Computed values

| Compound | Space group | Case | Theory | Remark | Result | observed |
|---|---|---|---|---|---|---|
| zirconium oxysulfide (ZrOS) | P-4m2 | - | DFT (PBEsol) | - | cell parameter a 3.709 Å; lattice parameter c 8.256 Å; ρ_calc 4.072 g cm⁻³; average distance from each atom to its closest neighbor 2.200 Å | ZrOS (cubic, P213): density 4.87 g/cm³ |
| ThCr2Si2 | I4/mmm | - | DFT (PBEsol) | - | cell parameter a 4.027 Å; lattice parameter c 10.35 Å; ρ_calc 7.759 g cm⁻³; average distance from each atom to its closest neighbor 2.561 Å; shortest Th–neighbor distance in the first coordination shell 3.104 Å; maximum distance from Th to its first-shell neighbors 3.279 Å | a = 4.043, c = 10.577 Å (ThCr2Si2 type, X-ray diffraction), density 7.53 g/cm³ (ThCr2Si2 type, X-ray density, X-ray diffraction) |
| CaCdZn2O4 | Amm2 | - | DFT (PBEsol) | - | harmonic mean of the directional hole effective masses 0.598 m_0 | - |
| Si2SbAsTe5 | P3m1 | ordered, space group P3m1, 40% unlike pairs | rev-vdW-DF2 | - | average volume per atom 27.8 A^3/atom | - |
| Hg2SSe | P3m1 | -1% biaxial strain in the (0001) plane | DFT (PBE) | - | strain energy per atom 1.466 meV/atom; mean in-plane stress σ_∥ (positive = tensile) -0.805 GPa | - |
| face-centered cubic palladium | - | - | PET-OMAD-S (machine-learned potential) | - | average volume per atom 14.5 A^3/atom | volume 14.71 Å³/atom (diffraction) |
| NbNi3 | Pmmn | - | DFT (PBEsol) | - | density of states within about 0.2 eV of the Fermi energy 0.651 states/eV per atom | - |
| MgCl2 | C2/m | on the lattice of CoCl2 | HSEsol | - | calculated band gap E_g 6.85 eV | unstrained MgCl2 (R-3m): band gap 7.5 eV (estimated from Cl K X-ray emission and absorption spectra) |
| BiSbSeTe2 | R3m | P = 6 GPa | PBE+D3 | - | average volume per atom 28.1 A^3/atom | - |
| GeSi3C3Sn | Pm | - | PET-OMat-S (machine-learned potential) | without LO-TO splitting | ω_max(Γ) 778 cm^-1 | - |
| anatase hafnium oxide | I4_1/amd | - | HSE06@PBE | - | calculated lowest direct bandgap 6.471 eV | HfO2 (monoclinic, P21/c): smallest direct gap 5.61 eV (powder, 300 K, diffuse reflectance) |
| yttrium niobate (YNbO4) | P2_1 | -3% (001) biaxial strain, out-of-plane dimension fixed | r2SCAN meta-GGA | - | calculated band gap E_g 2.94 eV | unstrained YNbO4 (C2/c): band gap 4.4 eV (transmittance) |
| RuNi3Ge2Si2 | Pm | - | MACE-MPA-0 (machine-learned potential) | - | E_f -0.41 eV atom⁻¹ | - |
| CSi2O6 | C222 | - | DFT (PBE) | - | average volume per atom 11.9 A^3/atom | - |
| wurtzite GaAs | P63mc | +3.6% uniaxial strain along [11-20], other dimensions held | DFT (PBE) | - | frequency of the lowest Γ-point optical mode (negative values denote imaginary frequencies) 55.69 cm^-1 | - |
| Mg3Y2In3 | P-6m2 | - | PET-OMat-S (machine-learned potential) | without LO-TO splitting | ω_max(Γ) 245 cm^-1 | - |